Calculated properties

When CrNiTi2O6 (#146) is calculated with PET-OMat-S (machine-learned potential) (remark: not the ground state), the softest optical mode frequency at q = 0 (negative if unstable) is -123.7 cm⁻¹.
We ran MACE-MPA-0 (machine-learned potential) on In2GaAl3N6 (#8) (-1.2% biaxial strain in the (001) plane) and found that its mean atomic volume is 12.2 Å³ per atom.
When Hf3Nb4 (#42) (-0.5% uniaxial strain along [010]) is calculated with DFT (PBE), the unit-cell parameter a is 3.371 angstrom, the cell parameter along the b axis is 4.937 angstrom, the cell length c is 33.21 angstrom, the density is 10.90 g/cm^3, the mean nearest-neighbour distance is 2.838 angstrom and the minimum distance from Nb to its nearest neighbors is 2.746 angstrom.
When CsBa2AsBr2 (#187) (-0.75% biaxial strain in the (0001) plane) is calculated with PET-OMAD-S+D3(BJ) (machine-learned potential), the mean atomic volume is 37.4 Å³ per atom.
When silver chromium diselenide (#160) (-3% biaxial strain in the (11-20) plane) is calculated with DFT (PBE), the unit-cell parameter a is 3.700 angstrom, the cell length c is 20.45 angstrom, the density is 6.342 g/cm^3, the mean nearest-neighbour distance is 2.506 angstrom, the minimum distance from Cr to its nearest neighbors is 2.491 angstrom and the longest Cr bond length in the first coordination shell is 2.584 angstrom. In experiments on unstrained AgCrSe2 (R3m), a = 3.681, c = 21.21 Å (300 K, diffraction).
We ran DFT (PBE) on Co3Ni2Si10 (#12) (-1% uniaxial strain along [010]) and found that its near-Fermi-level density of states (DOS, window half-width ≈ 0.4 eV) is 0.220 states/eV per atom, its energy difference ΔE with respect to the unstrained lattice is 0.771 meV atom⁻¹ and its σ_uniaxial (tensile > 0) is -1.933 GPa.
When Zr2CoRuNi2Si4 (#21) is calculated with r2SCAN meta-GGA, the near-Fermi-level density of states (DOS, window half-width ≈ 0.2 eV) is 0.396 states/eV per atom, the DOS spin polarization near EF is -2.92 % and the highest spin magnetic moment among all atomic sites is 0.922 μ_B.
We ran r2SCAN meta-GGA on Ru4Ge3Si (#146) (+2% biaxial strain in the (0001) plane) and found that its unit-cell parameter a is 6.985 angstrom, its cell length c is 8.190 angstrom, its density is 9.359 g/cm^3, its mean nearest-neighbour distance is 2.424 angstrom, its minimum distance from Ru to its nearest neighbors is 2.383 angstrom and its longest Ru bond length in the first coordination shell is 3.025 angstrom.
We ran DFT (PBE) on zirconium dioxide (#137) (remark: doubtful) and found that its hole conductivity effective mass (directional harmonic mean) is 1.512 m₀.
When OII-hafnia (at 4.5 GPa) is calculated with DFT (PBE), the softest optical mode frequency at q = 0 (negative if unstable) is 82.20 cm⁻¹, the ε∞ (isotropic average) is 5.650 and the static refractive index n(0) averaged over directions is 2.377. Measurements on HfO2 (phase not stated) at ambient pressure find an electronic permittivity of 4 (refractive index squared) and a refractive index of 2.08 (at 600 nm, 298 K).
When BiVS4 (#187) (spins alternating (10-10) planes) is calculated with PBE+D3(BJ), the near-Fermi-level density of states (DOS, window half-width ≈ 0.4 eV) is 0.716 states/eV per atom, the highest spin magnetic moment among all atomic sites is 0.449 μ_B and the energy difference E − EFM (reference initialized as FM) is -43.20 meV per V atom.
When TaNbC2 (#123) is calculated with DFT (PBEsol), the E_form is -0.71 eV per atom.
When Mg2SiGeO6 (#146) is calculated with DFT (PBE), the mean atomic volume is 9.5 Å³ per atom.
We ran SevenNet-0 (machine-learned potential) on Fe5Co2Pd2Pt (#38) and found that its softest optical mode frequency at q = 0 (negative if unstable) is -95.86 cm⁻¹.
When SiGe3 (P-6m2) (+1% uniaxial strain along [1-100]) is calculated with GFN1-xTB (tight binding), the energy difference ΔE with respect to the unstrained lattice is 0.716 meV atom⁻¹ and the σ_uniaxial (tensile > 0) is 0.951 GPa.
When smithsonite (zinc carbonate) (#167) (+3% biaxial strain in the (10-10) plane, other dimensions held) is calculated with mBJ, the effective mass of electrons is 0.80 m₀.